defect chalcopyrite ZnGa2Se4 (I-4) was studied in GGA-PBEsol, where its cell parameter a equals 5.505 Å, its lattice constant c equals 10.87 Å and its average Ga-site bond length (4 nearest neighbors) equals 2.424 Å. In the lab, it shows a = 5.496, c = 10.99 Å (defect chalcopyrite, 298 K, structure assignment uncertain).
Cd₂ZnS₂Se (I-4m2, tetragonal) was studied in GGA-PBEsol, where its cell parameter a equals 4.049 Å, its lattice constant c equals 17.45 Å, its ρ_calc equals 5.028 g/cm3 and its avg. NN distance r_NN equals 2.456 Å.
Al2AsSb (P-4m2) (+1.2% uniaxial strain along [001]) was studied in GGA-PBEsol, where its cell parameter a equals 4.173 Å, its lattice constant c equals 5.997 Å, its ρ_calc equals 3.985 g/cm3, its avg. NN distance r_NN equals 2.538 Å, its minimum first-shell distance around As equals 2.504 Å and its distance from arsenic to the furthest atom in its first coordination sphere equals 2.504 Å.
Within GGA-PBEsol, Li₂AgIn (F-43m, cubic) is found to have a cell parameter a of 6.480 Å, a ρ_calc of 5.775 g/cm3 and an avg. NN distance r_NN of 2.806 Å. In experiments on it, a = 6.572 Å (diffraction).
YNiSb (F-43m, cubic) (at 1.5 GPa) was studied in GGA-PBEsol, where its cell parameter a equals 6.241 Å, its ρ_calc equals 7.359 g/cm3, its avg. NN distance r_NN equals 2.702 Å, its minimum first-shell distance around Y equals 2.702 Å, its distance from yttrium to the furthest atom in its first coordination sphere equals 2.702 Å and its relative volume variation equals -1.400 %. When YNiSb (F-43m) at ambient pressure is measured, a = 6.312 Å (diffraction).
wurtzite ZnTe (-2.4% biaxial strain in the (0001) plane) was studied in GGA-PBEsol, where its cell parameter a equals 4.178 Å, its lattice constant c equals 7.142 Å, its ρ_calc equals 5.937 g/cm3, its avg. NN distance r_NN equals 2.593 Å, its minimum first-shell distance around Te equals 2.593 Å and its distance from tellurium to the furthest atom in its first coordination sphere equals 2.620 Å. In the lab, unstrained ZnTe (wurtzite, P63mc) shows a = 4.31, c = 7.09 Å (298 K). In the lab, unstrained ZnTe (zincblende, F-43m) shows a density of 5.65 g/cm³ (300 K).
Within GGA-PBEsol, Ta₂AsP (P-6m2, hexagonal) is found to have a cell parameter a of 3.323 Å, a lattice constant c of 6.783 Å, a ρ_calc of 11.98 g/cm3 and an avg. NN distance r_NN of 2.538 Å.
hexagonal diamond Si was studied in r²SCAN, where its cell parameter a equals 3.829 Å, its lattice constant c equals 6.336 Å, its ρ_calc equals 2.318 g/cm3, its avg. NN distance r_NN equals 2.351 Å, its minimum first-shell distance around Si equals 2.351 Å and its distance from silicon to the furthest atom in its first coordination sphere equals 2.369 Å. In experiments on it, a = 3.8, c = 6.28 Å (δ, hP4, metastable, decompressed from β-Si). In experiments on Si (phase not stated), the density is 2.33 g/cm³ (77 K).
antifluorite K₂Se (Fm-3m, cubic) was studied in GGA-PBEsol, where its cell parameter a equals 7.602 Å, its ρ_calc equals 2.376 g/cm3, its avg. NN distance r_NN equals 3.292 Å, its minimum first-shell distance around K equals 3.292 Å and its distance from potassium to the furthest atom in its first coordination sphere equals 3.292 Å. In experiments on K2Se (Fm-3m), a = 7.68 Å (fluorite, X-ray diffraction) and the density is 2.251 g/cm³ (C1 type).
Within GGA-PBEsol, NiCu₃ (P4/mmm, tetragonal) is found to have a cell parameter a of 2.501 Å, a lattice constant c of 7.053 Å, a ρ_calc of 9.385 g/cm3 and an avg. NN distance r_NN of 2.481 Å.
Within GGA-PBEsol, LiMgAs (F-43m, cubic) is found to have a cell parameter a of 6.153 Å, a ρ_calc of 3.026 g/cm3, an avg. NN distance r_NN of 2.665 Å and a mean Mg–neighbor distance (4 nearest neighbors) of 2.665 Å. Experiment gives it a = 6.222 Å (antifluorite type).
β-cristobalite SiO₂ (I-42d, tetragonal) (-4.5% biaxial strain in the (110) plane) was studied in r²SCAN, where its cell parameter a equals 4.870 Å, its lattice constant c equals 6.995 Å, its ρ_calc equals 2.409 g/cm3, its avg. NN distance r_NN equals 1.611 Å, its minimum first-shell distance around O equals 1.611 Å and its distance from oxygen to the furthest atom in its first coordination sphere equals 1.612 Å. In the lab, unstrained SiO2 (phase not stated) shows a density of 2.66 g/cm³ (specific gravity). In the lab, unstrained SiO2 (β-cristobalite, I-42d) shows a = 5.07, c = 7.17 Å.
Within r²SCAN, YGaN₂ (P-4m2, tetragonal) (at 7.5 GPa) is found to have a cell parameter a of 3.420 Å, a lattice constant c of 4.770 Å, a ρ_calc of 5.553 g/cm3, an avg. NN distance r_NN of 2.038 Å, a minimum first-shell distance around Ga of 1.986 Å and a distance from gallium to the furthest atom in its first coordination sphere of 1.986 Å.
Within GGA-PBEsol, Sr₂PdO₃ (Immm, orthorhombic) is found to have a cell parameter a of 3.521 Å, a unit cell dimension b of 3.972 Å, a lattice constant c of 12.71 Å, a ρ_calc of 6.161 g/cm3 and an avg. NN distance r_NN of 2.157 Å. In the lab, it shows a = 3.539, b = 3.985, c = 12.847 Å (diffraction, on the paper's own axes) and a density of 6.06 g/cm³ (X-ray density, X-ray powder diffraction).
Cu3Au-type PtCu₃ (at 9 GPa) was studied in GGA-PBEsol, where its cell parameter a equals 3.618 Å, its ρ_calc equals 13.53 g/cm3, its avg. NN distance r_NN equals 2.558 Å, its minimum first-shell distance around Pt equals 2.558 Å, its distance from platinum to the furthest atom in its first coordination sphere equals 2.558 Å and its relative volume variation equals -4.013 %. Experiment gives PtCu3 (ordered Cu3Au type, Pm-3m) at ambient pressure a = 3.682 Å.
Within GGA-PBEsol, RuO2 (P42/mnm) (+1.5% uniaxial strain along [110]) is found to have a cell parameter a of 4.502 Å, a lattice constant c of 3.073 Å, a ρ_calc of 7.096 g/cm3, an avg. NN distance r_NN of 1.943 Å, a minimum first-shell distance around Ru of 1.932 Å and a distance from ruthenium to the furthest atom in its first coordination sphere of 1.981 Å. Measurements on unstrained RuO2 (tetragonal, P42/mnm) find a = 4.51, c = 3.11 Å and a density of 6.97 g/cm³ (relative density).
Within r²SCAN, LiInO2 (I41/amd) is found to have a cell parameter a of 4.333 Å, a lattice constant c of 9.291 Å, a ρ_calc of 5.854 g/cm3 and an avg. NN distance r_NN of 2.171 Å. In the lab, it shows a = 4.312, c = 9.342 Å (single crystal, diffraction).
δ-TiN (+0.8% uniaxial strain along [111]) was studied in GGA-PBEsol, where its cell parameter a equals 4.209 Å, its ρ_calc equals 5.510 g/cm3, its avg. NN distance r_NN equals 2.105 Å, its minimum first-shell distance around N equals 2.105 Å, its distance from nitrogen to the furthest atom in its first coordination sphere equals 2.105 Å and its strain averaged over the two transverse directions equals -0.210 %. When unstrained TiN (Fm-3m) is measured, the density is 5.43 g/cm³ (theoretical (fully dense) value). When unstrained TiN (NaCl type, Fm-3m) is measured, a = 4.238 Å.
Within GGA-PBEsol, wurtzite ZnO (P63mc) is found to have a cell parameter a of 3.237 Å, a lattice constant c of 5.225 Å, a ρ_calc of 5.698 g/cm3, an avg. NN distance r_NN of 1.973 Å, a minimum first-shell distance around O of 1.973 Å and a distance from oxygen to the furthest atom in its first coordination sphere of 1.980 Å. In the lab, it shows a = 3.25, c = 5.204 Å (bulk) and a density of 5.66 g/cm³ (zincite, 293 K).
TiSiC₂ (R3m, rhombohedral) (-1% uniaxial strain along [1-100]) was studied in GGA-PBEsol, where its cell parameter a equals 3.147 Å, its lattice constant c equals 16.02 Å, its ρ_calc equals 3.603 g/cm3, its avg. NN distance r_NN equals 1.922 Å, its minimum first-shell distance around Si equals 1.900 Å and its distance from silicon to the furthest atom in its first coordination sphere equals 1.915 Å.
Within r²SCAN, trigonal Mg₃Sb₂ (+1% uniaxial strain along [11-20]) is found to have a cell parameter a of 4.562 Å, a lattice constant c of 7.232 Å, a ρ_calc of 4.001 g/cm3, an avg. NN distance r_NN of 2.873 Å, a minimum first-shell distance around Sb of 2.822 Å and a distance from antimony to the furthest atom in its first coordination sphere of 3.138 Å. Experimentally, unstrained Mg3Sb2 (trigonal A-type La2O3 structure, P-3m1) has a = 4.573, c = 7.229 Å (298 K). Experimentally, unstrained Mg3Sb2 (α, P-3m1) has a density of 4.088 g/cm³.
Sc₂AlN₃ (P-3m1, trigonal) was studied in GGA-PBEsol, where its cell parameter a equals 3.076 Å, its lattice constant c equals 7.475 Å, its ρ_calc equals 4.309 g/cm3 and its avg. NN distance r_NN equals 2.153 Å.
chalcopyrite AgGaSe2 (I-42d) was studied in GGA-PBEsol, where its cell parameter a equals 5.917 Å, its lattice constant c equals 11.11 Å, its ρ_calc equals 5.733 g/cm3 and its avg. NN distance r_NN equals 2.470 Å. Experimentally, it has a = 5.985, c = 10.9 Å (chalcopyrite, 298 K) and a density of 5.84 g/cm³ (chalcopyrite, X-ray).
rutile-type OsO₂ (+2% biaxial strain in the (001) plane) was studied in GGA-PBEsol, where its cell parameter a equals 4.543 Å, its lattice constant c equals 3.136 Å, its ρ_calc equals 11.40 g/cm3, its avg. NN distance r_NN equals 1.969 Å, its minimum first-shell distance around Os equals 1.969 Å and its distance from osmium to the furthest atom in its first coordination sphere equals 2.001 Å. Experimentally, unstrained OsO2 (P42/mnm) has a density of 11.37 g/cm³ (294.55 K, brown form). Experimentally, unstrained OsO2 (tetragonal, P42/mnm) has a = 4.51, c = 3.19 Å.